Calculated properties

crystal  symmetry  system  measured  method  remark  result
cubic ZnO  F-43m  biaxial ε<sub>∥</sub> = -1%, (111) plane  unstrained ZnO (P63mc): density = 5.66 g/cm³ (300 K); unstrained ZnO (zinc-blende, F-43m): a = 4.47 Å  GGA-PBEsol  -  a 4.535 Å; density 5.799 g/cm³; average distance from each atom to its closest neighbor 1.964 Å; shortest O–X distance (X in the first shell) 1.964 Å; distance from O to its farthest first-shell neighbor 1.964 Å; out-of-plane strain ε<sub>⊥</sub> for the (111) orientation 0.918 %
tetragonal Al<sub>2</sub>PAs  P-4m2  biaxial ε<sub>∥</sub> = +1%, (001) plane  -  PBE+D3(BJ)  -  volume 21.7 Å3/atom
rock-salt CaS  Fm-3m  -  highest zone-centre phonon = 229 cm⁻¹ (single crystal, infrared reflection)  GGA-PBE  without LO-TO splitting  highest phonon wavenumber at q = 0 (without LO–TO splitting) 215 cm^-1
tetragonal HfTaNbN<sub>3</sub>  I4mm  -  -  GGA-PBE  -  electronic DOS in a window of about ±0.2 eV centered on the Fermi energy 0.358 states/eV per atom